formula	symmetry	method	volume per atom [Å³/atom]	expt.
MgB4	Pnma	r2SCAN	8.9	volume 9.04 Å³/atom (diffraction)